Simulation summary

r2SCAN run on Cd2HgMg2Te6Zn in P1, #1, C2 ordering, 75% unlike pairs finished: atomic volume = 34 Å3/atom
BLYP run on Al5CuIr in Cm, #8 finished: DOS near EF (about ±0.2 eV) = 0.316 states/eV per atom
PET-OMAD-S (machine-learned potential) run on Cu2O in Pn-3m, +1.2% biaxial strain in the (001) plane finished: elastic strain energy = 0.033 meV atom⁻¹, avg. in-plane stress (+ = tension) = 0.019 GPa
PBEsol+D3(BJ) run on Ga2AlN3 in Cm (remark: doubtful: it includes the strain energy of another functional's geometry) finished: relative energy E_rel (reference: Imm2 ordering) = 3.135 meV atom⁻¹
r2SCAN run on BaO3Zr in P63/mmc, #194 finished: atomic volume = 15 Å3/atom; vs measured: BaO3Zr (Pm-3m): volume 14.73 Å³/atom (diffraction)
GLLB-SC run on PbSSeSn in Amm2, #38, uniaxial [100] strain of -1% finished: reciprocal of the direction-averaged inverse hole effective mass = 0.185 m₀
PBEsol run on Al2Ir in P4/mmm, #123 finished: formation energy = -0.6 eV/atom
r2SCAN run on FePd in Pm-3m, #221 (remark: not the ground state) finished: atomic volume = 14 Å3/atom
PBE run on LiCdC12 in P6/mmm finished: DOS near EF (about ±0.4 eV) = 0.134 states/eV per atom, elastic stiffness constant C11 = 576.5 GPa, elastic stiffness constant C12 = 93.63 GPa, elastic stiffness constant C13 = -0.17 GPa, elastic stiffness constant C33 = 2.09 GPa, elastic stiffness constant C44 = 0.08 GPa
PBEsol run on MoO9Te2 in Cmmm, #65, same cell size and shape as W2MoO9 finished: ⟨dNN⟩ = 1.907 angstrom, average Te-site bond length (6 nearest neighbors) = 1.928 angstrom
LDA run on Rh2P in Fm-3m finished: atomic volume = 14 Å3/atom; vs measured: volume 13.85 Å³/atom (diffraction)
CHGNet 0.3.0 (machine-learned potential) run on Mo3N7W4 in P-6m2, #187, biaxially strained by -2.4% in the (11-20) plane finished: elastic strain energy = 13.48 meV atom⁻¹, avg. in-plane stress (+ = tension) = -8.121 GPa